First-principles data

compound & symmetry & method & remark & result & expt. \\
\hline
Mo₂CuB₂ & Immm & DFT (PBEsol) & - & longitudinal acoustic velocity (polycrystalline average) 7.656 km/s; isotropic aggregate V$_{S}$ 4.360 km/s; θ$_{D}$^el 662.7 K & - \\
monoclinic PdPt$_{2}$Sn$_{4}$ & Cm, monoclinic & AM05 & - & N(E) within ~0.4 eV of E$_{F}$ 0.352 states/eV per atom & - \\
orthorhombic Sb$_{2}$Se$_{3}$ & Pnma, orthorhombic & BEEF-vdW & - & ΔH$_{f}$ -0.27 eV per atom & formation enthalpy = -127.7 kJ/mol (298 K) \\
orthorhombic Rb$_{3}$K$_{3}$OTe$_{2}$ & Fmm2, orthorhombic & DFT-LDA & - & ΔH$_{f}$ -1.14 eV per atom & - \\
ZrGe2 & P21/m & DFT (r2SCAN) & - & mean atomic volume 18.2 Å3/atom & ZrGe2 (Cmcm): volume = 17.78 Å³/atom (diffraction) \\
orthorhombic Ca$_{2}$PF & Pmmn, orthorhombic & hybrid DFT (HSE06) & - & calculated band gap 1.93 eV & - \\
tetragonal CaRh$_{2}$GaGe & I4mm, tetragonal & PET-OMat-S (machine-learned potential) & without LO-TO splitting & maximum zone-center phonon frequency (no LO-TO splitting) 256 cm⁻¹ & - \\
tetragonal Sc$_{6}$Co$_{2}$Ni$_{3}$Pt & I4mm, tetragonal & HISS & doubtful & alloy formation enthalpy from the P4/mmm parent compounds Sc$_{3}$CoNi$_{2}$ and Sc$_{3}$CoPt$_{2}$ -14.81 meV/atom & - \\